Simulation summary

In experiments on bulk InGaO3 (β-Ga2O3 type, C2/m), the band gap is 3.3 eV (approximate). Within r2SCANh, a (100)-oriented surface of monoclinic InGaO3 (6.4 Å thin film) is found to have a computed minimum vertical band gap of 3.453 eV.
Within GFN1-xTB (tight binding), neutral C_Si (site 2 of 4) in C1 Si4 (space group C2/m, No. 12) (30-site supercell) is found to have a D(E) averaged from about 0.4 eV below to about 0.4 eV above EF of 0.083 states/eV per atom.
Al6 Ca3 O13 Sr1 (space group R3m, No. 160) was studied in rigid-ion Morse (force field), where its bulk modulus B equals 93 GPa.
Within DFT-PBEsol, a (010)-oriented surface of C1 Hf1 N1 Zr1 (space group P21/m, No. 11) (4.9 Å thin film) is found to have an average nearest-neighbor distance ⟨dNN⟩ of 2.202 Å, a film thickness measured between the outermost atomic centers of 3.290 Å and a minimum atomic pair distance r_min of 2.141 Å.
Within DFT-PBE, AgGaO2 (space group P3m1) is found to have an a-axis lattice constant of 3.199 Å, a c of 6.299 Å, a ρ of 6.235 g cm⁻³, an average nearest-neighbor distance ⟨dNN⟩ of 1.960 Å and a minimum atomic pair distance r_min of 1.772 Å.
Within optB88-vdW, Si_Ga in 2H β-GaSe (1/16 substitution) (remark: doubtful: it includes the strain energy of another functional's geometry) is found to have a substitution energy of 1.79 eV.
A (111) slab of Ag2 O1 (roughly 8 Å in thickness, outermost O sites occupied by Se) was studied in SCAN, where its computed VBM–CBM gap equals 1.19 eV.
Within DFT (LDA), a (001)-oriented surface of Co1 Re1 Si2 (space group P21, No. 4) (4.7 Å thin film) (remark: doubtful: it includes the strain energy of another functional's geometry) is found to have an E_surf of 3.06 J m⁻².
Neutral V_Te in rock-salt PbTe (Te-rich limit, 32-atom supercell) was studied in DFT-PBEsol, where its formation enthalpy equals 2.04 eV.
Within DFT (LDA), ordered Sn0.5Ge0.5Se2 (space group P-3m1, No. 164) is found to have a D(E) averaged from about 0.4 eV below to about 0.4 eV above EF of 0.268 states/eV per atom.
Within rev-vdW-DF2, Ge4Se3S (space group R3m) is found to have an electron effective mass of 0.25 m_e.
Measurements on bulk SiO2 (P42/mnm) find an optical gap of 8.75 eV (single crystal, 290 K, optical absorption threshold). Within DFT-PBEsol, the (110) surface of stishovite (SiO2) (space group P42/mnm) (5.9 Å film) is found to have a computed VBM–CBM gap of 4.17 eV.